Q: What does r2SCAN+U give for CaVF4 in C2/c?
A: The V 3d PDOS per atom integrated over occupied states is 3.4, the barycentre of the filled part of the V 3d band referenced to the valence band edge E_v is -0.85 eV, the F 2p PDOS per atom integrated over occupied states is 5.7 and the barycentre of the filled part of the F 2p band referenced to the valence band edge E_v is -6.17 eV.

Q: What does r2SCAN+rVV10 give for RbFeS2 in C2/c?
A: The stiffness matrix element C11 is 36.7 GPa, the stiffness matrix element C12 is 13.9 GPa, the stiffness matrix element C13 is 15.6 GPa, the stiffness matrix element C22 is 33.7 GPa, the stiffness matrix element C23 is 8.4 GPa and the stiffness matrix element C33 is 70.6 GPa.

Task: estimate the r2SCAN result for PrSmO2Cl2 in P4mm.
Answer: conduction-band density-of-states effective mass 0.53 m₀, CB effective density of states at 300 K 9.7e+18 cm⁻³, energy separation to the next conduction band 0.43 eV, hole effective mass m_h* 2.4 m₀, DOS effective mass m*_DOS (holes) 12 m₀ and effective density of states in the valence band at 300 K 1e+21 cm⁻³

Q: What does r2SCAN give for AgIn7 in Fm-3m?
A: The imaginary dielectric function ε_2 (interband only) at 3 eV is 4.3 and the imaginary dielectric function ε_2 (interband only) at 5 eV is 1.3.

Q: What does r2SCAN give for La2CdSi2 in P4/mbm?
A: The bare Drude plasma energy is 2.48 eV, the first (lowest) plasmon energy is 12.96 eV, the solar absorptance of an opaque sample is 49 %, the VLT (10 nm film) is 21 %, the hyperbolic bandwidth is 0.00 eV and the absorptive part ε_2 of the interband dielectric function averaged from 800 to 2500 nm is 20.

Task: estimate the r2SCAN+rVV10 shifted to the HSE06 gap result for RbKSiSe2S in C2/m.
Answer: n(0) 1.97, electronic dielectric constant 3.89, index of refraction n for 589 nm light 2.04, long-wavelength refractive-index anisotropy 0.152, refractive-index anisotropy at 589 nm 0.185 and ν_d 20

Task: estimate the r2SCAN result for HfZnGa in P-6m2.
Answer: small-sphere absorption in water over the 400–700 nm range 12 μm²/μm³ and small-sphere absorption in water over the 700–1350 nm range 4.9 μm²/μm³

Q: What does r2SCAN+rVV10 give for KBaLaBr6 in P-31c?
A: The barycentre of the filled part of the La 4f band referenced to the valence band edge E_v is -0.63 eV, the Br 4p PDOS per atom integrated over occupied states is 5.6 and the barycentre of the filled part of the Br 4p band referenced to the valence band edge E_v is -0.90 eV.

Task: estimate the r2SCAN result for Ba2Zn3Al5 in Ibam.
Answer: CIE 1976 lightness 79, a* value 2, CIE 1976 b* coordinate -2 and colour coordinate C* (CIELAB) 3

Task: estimate the r2SCAN+rVV10 result for AgHgI2 in P-1.
Answer: band gap pressure coefficient -119 meV/GPa, calculated slope of E_g versus the natural logarithm of volume 1.85 eV, calculated slope of the minimum direct gap vs. ln(V/V_0) 1.28 eV and hydrostatic bulk modulus 15.5 GPa

Task: estimate the r2SCAN result for Na2Cm(CO3)(PO4) in P2_1/m.
Answer: total moment μ_tot 0.00 μB per formula unit

Q: What does r2SCAN shifted to the HSE06 gap give for Th2N2Po in I4/mmm?
A: The n_⊥c (λ = 589 nm) is 3.69 and the refractive index n in the crystallographic c direction at λ = 589 nm is 3.11.

Task: estimate the r2SCAN+rVV10 shifted to the HSE06 gap result for AgBiBr4 in P2/m.
Answer: refractive index at 589 nm in a direction 40° from the a axis 2.29, refractive index along the b axis at 589 nm 2.37 and principal refractive index at 589 nm (axis inclined 19° to c) 2.39

Q: What does r2SCAN give for the 99Ru Mössbauer spectrum of Mg2CoRuGe2 in Ibam?
A: The isomeric shift of ruthenium referred to Ru metal is -0.41 mm/s, the Ru Mössbauer quadrupole coupling constant e²qQ is 0.58 mm/s, the electric field gradient V_zz at Ru is 7.52 ×10²¹ V/m² and the Ru-site field-gradient asymmetry parameter is 0.78.

Task: estimate the r2SCAN+rVV10 result for BaBiSe3 in C2/m.
Answer: atomic volume 33.6 Å3/atom
In the lab, BaBiSe3 (P212121) shows a volume of 30.14 Å³/atom (diffraction).

Task: estimate the r2SCAN result for BaSr3Ag in Cm.
Answer: atomic volume 48.1 Å3/atom

Q: What does HSE06 give for C9H14Cl2OTi in P2_1?
A: The calculated E_g is 3.93 eV.

Task: estimate the r2SCAN+rVV10 result for CrN2Se2 in C2/m.
Answer: Fermi-level DOS projected onto Cr 3d orbitals (per eV per Cr atom) 0.14, Fermi-level DOS projected onto N 2p orbitals (per eV per N atom) 0.00 and Fermi-level DOS projected onto Se 4p orbitals (per eV per Se atom) 0.13

Task: estimate the r2SCAN result for La4PdCu3 in Pmm2.
Answer: volume scaling exponent of the magnetic moment 1.45 and hydrostatic bulk modulus 53.2 GPa

Task: estimate the r2SCAN+rVV10 result for BaLa2Se4 in Pnma.
Answer: hole effective mass along a 0.72 m₀, hole effective mass along the b axis 1.6 m₀ and effective hole mass along the crystallographic c axis 2.4 m₀

Task: estimate the r2SCAN result for Tl2MgF4 in I4/mmm.
Answer: VB1–VB2 splitting 0.00 eV

Task: estimate the r2SCAN result for LiSbTe3O12 in P2.
Answer: Sb 5s PDOS per atom integrated over occupied states 0.7, barycentre of the filled part of the Sb 5s band referenced to the valence band edge E_v -8.10 eV, Sb 5p PDOS per atom integrated over occupied states 1.1, barycentre of the filled part of the Sb 5p band referenced to the valence band edge E_v -4.55 eV, Te 5s PDOS per atom integrated over occupied states 0.7 and barycentre of the filled part of the Te 5s band referenced to the valence band edge E_v -9.87 eV

Task: estimate the r2SCAN result for Zr5Fe4Rh in P4/mmm.
Answer: real part of the dielectric constant at a wavelength of 633 nm 1.7 and imaginary part of the dielectric constant at a wavelength of 633 nm 19

Task: estimate the r2SCAN result for Pt7InGe2 in I4/mmm.
Answer: plasma frequency 4.34 eV, root-mean-square Fermi velocity 5.86 ×10⁵ m/s, product of resistivity and mean free path 16.6 ×10⁻¹⁶ Ω m², lowest plasma frequency ω_p 4.12 eV, ω_p,max 4.75 eV and ρλ product along the best axis 12.7 ×10⁻¹⁶ Ω m²

Task: estimate the r2SCAN+U result for Ba2YMoO6 in P2_1/c.
Answer: density 6.19 g/cc

Task: estimate the r2SCAN+U result for CeI2Br in P2_1/m.
Answer: Ce-site μ_spin magnitude (incl. SOC) 1.00 μ_B and net spin magnetic moment including spin–orbit interaction 0.99 μB per formula unit

Task: estimate the r2SCAN+rVV10 result for Tl3PaSb3S8 in R-3m.
Answer: density of states at the Fermi level 0.074 per eV per atom

Q: What does r2SCAN give for Y4ZrCu5 in P4/mmm?
A: The plasma frequency is 4.16 eV, the root-mean-square Fermi velocity is 4.51 ×10⁵ m/s, the product of resistivity and mean free path is 14.1 ×10⁻¹⁶ Ω m², the lowest plasma frequency ω_p is 3.17 eV, the ω_p,max is 4.58 eV and the ρλ product along the best axis is 11.8 ×10⁻¹⁶ Ω m².

Task: estimate the r2SCAN+U+rVV10 result for RbNiInCl6 in P312.
Answer: hull distance 25 meV atom⁻¹ and density 3.05 g/cc

Q: What does r2SCAN give for La3Zn8 in Immm?
A: The mean net atomic charge of La from Bader analysis is 1.44 e and the mean net atomic charge of Zn from Bader analysis is -0.54 e.

Task: estimate the r2SCAN result for Pa2GeAs3 in P-4m2.
Answer: centre of gravity of the occupied Ge 4p states with respect to the Fermi energy -2.75 eV, As 4s PDOS per atom integrated over occupied states 1.4, centre of gravity of the occupied As 4s states with respect to the Fermi energy -10.79 eV, As 4p PDOS per atom integrated over occupied states 3.3 and centre of gravity of the occupied As 4p states with respect to the Fermi energy -2.87 eV

Q: What does r2SCAN+rVV10 give for Zr2Te3 in C2/c?
A: The density of states at the Fermi level is 0.55 per eV per atom.